Mg2SiGeO6 [Cm]
functional: MACE-MPA-0+D3(BJ) (machine-learned potential)
volume: 9.7 Å³ per atom

CoAgSb2 [P-3m1]
functional: LDA
volume: 19.0 Å³ per atom

In2PAs [Pm]
functional: PET-OMAD-S (machine-learned potential)
volume: 26.8 Å³ per atom

orthorhombic GaSbP<sub>2</sub> [#46]
functional: PET-OMat-S (machine-learned potential)
volume: 23.0 Å³ per atom

Ca4F6BrCl [Pm]
functional: PBEsol
volume: 17.1 Å³ per atom

monoclinic AlGa<sub>3</sub>P<sub>2</sub>As<sub>2</sub> [#6]
functional: GFN1-xTB (tight binding)
volume: 22.7 Å³ per atom

monoclinic OsCrSb<sub>3</sub>As [#6]
functional: PBEsol
volume: 20.2 Å³ per atom

InGaN2 [Pmc21]
functional: PET-MAD-S 1.6 (machine-learned potential)
volume: 13.3 Å³ per atom

anti-NiAs-type NbN
functional: PBEsol
volume: 10.4 Å³ per atom
measured: volume = 10.55 Å³/atom (diffraction)

tetragonal LiBGeO<sub>4</sub> [#82]
functional: PBEsol
volume: 10.0 Å³ per atom
measured: volume = 9.99 Å³/atom (diffraction)

calcite-type InBO<sub>3</sub>
functional: PBE
volume: 10.9 Å³ per atom
measured: volume = 10.36 Å³/atom (296 K, diffraction)

cubic Mg-In compound MgIn<sub>3</sub> [#221]
functional: PET-OMat-S (machine-learned potential)
volume: 25.3 Å³ per atom